Calculated properties

Q: What does r2SCAN give for Cs2BaW2O8 (R-3m)?
A: The density is 5.75 g/cm³ and the cohesive energy is 5.84 eV/atom.

Q: What does r2SCAN give for La2Al4H (P-4m2)?
A: The formation energy is -0.51 eV/atom.

Q: What does HSE06 give for Y2CI2 (R-3m)?
A: The calculated band gap is 1.14 eV.

Task: estimate the VASP (r2SCAN) result for InP with 1×10¹³ cm⁻³ Ge at +0.45% strain.
Answer: binding energy 97.9 meV, rms radius 1.35 nm and freeze-out temperature 99.3 K

Task: estimate the r2SCAN result for alpha-alane.
Answer: density 1.49 g/cm³, energy above competing phases -69 meV/atom and cohesive energy 2.72 eV/atom
Experiment gives it a density of 1.477 g/cm³ (α) and a cohesive energy of 2.67 eV per atom.

Task: estimate the r2SCAN result for AcMg2PdSi (I4/mmm).
Answer: volume 22.3 Å³/atom

Task: estimate the r2SCAN+rVV10 result for a (10-1)-oriented SrMo2N3 surface (C2/m).
Answer: work function 2.92 eV

Task: estimate the VASP (PBEsol with hybrid band edges) result for CuI grown at 350 °C (anion share 0.69) with Na at a doping level of 10^16 cm⁻³.
Answer: log10 of the holes per cm³ 19.05, acceptor level 0.150 eV, log10 of the solubility per cm³ 17.27 and supersaturation -0.157 eV

Task: estimate the r2SCAN result for Gd3Y2Pt2Pb (I-42m) (remark: the magnetic order is undecided).
Answer: largest atomic moment 7.23 μB, magnetisation 1.30 T, size of the spin polarisation at Fermi level 1 % and lead of parallel spins over the best other order 3 meV per magnetic atom

Q: What does r2SCAN give for a (110)-oriented Pr4MgNi surface (F-43m) (spin polarization neglected)?
A: The surface energy is 0.96 J/m2.

Task: estimate the r2SCAN result for Mn4CuSn2Sb2 (Pmm2).
Answer: volume 19.8 Å³/atom

Task: estimate the r2SCAN+rVV10 result for a (001)-oriented KSi2(NH)(NH2)N2 surface (P21).
Answer: surface energy 0.30 J/m2

Task: estimate the HSE06+D3 result for magnesium gallium selenide (I-42m).
Answer: calculated band gap 2.28 eV
Experiment gives MgGa2Se4 (defect chalcopyrite-like, tetragonal, I-4) a band gap of 2.96 eV (powder, 300 K, UV-Vis-NIR diffuse reflectance).

Task: estimate the HSE06 result for NiFe2As2Te4 (P21/c).
Answer: calculated least direct gap 0.74 eV

Task: estimate the HSE06+D3 result for AlOBr (Pmmn).
Answer: calculated least direct gap 5.98 eV, density 4.25 g/cm³ and energy above competing phases 56 meV/atom

Q: What does r2SCAN+rVV10 give for CsRbPtGe (P3m1)?
A: The bulk modulus is 28 GPa, the shear modulus is 11 GPa and the Young's modulus is 29 GPa.

Q: What does VASP (PBEsol with hybrid band edges) give for a crystal of GaAs with beryllium doping of 10^17.2 per cm³, thermally annealed at 450 °C following 625 °C growth at anion share 0.5 under hydrogen at 10^−1 bar?
A: The log10 of the holes per cm³ is 17.17, the log10 of the compensating charge per cm³ is 12.52 and the supersaturation is -0.871 eV.

Task: estimate the r2SCAN result for a (001)-oriented PdPt4Si surface (I4/mcm).
Answer: work function 5.21 eV

Task: estimate the r2SCAN+rVV10 result for LiTe2O4Cl (P4/mmm).
Answer: magnetic moment 0.00 μB/atom

Task: estimate the PBE result for BaIr2 (P6/mmm).
Answer: calculated band gap 0.00 eV

Q: What does r2SCAN give for the Si(001) surface with an additional 1 Cl, 3 Ge and 2 Si atoms (configuration 655261)?
A: The energy from the start is -2.35 eV.

Q: What does r2SCAN give for NdCuO2 (P63/mmc) (remark: 4f moments left out)?
A: The magnetic moment is 0.00 μB/atom.

Q: What does r2SCAN give for Rh17Ge22 (I-42d)?
A: The magnetic moment is 0.00 μB/atom.

Q: What does r2SCAN+rVV10 give for CaCoSi (P4/nmm)?
A: The volume is 18.0 Å³/atom.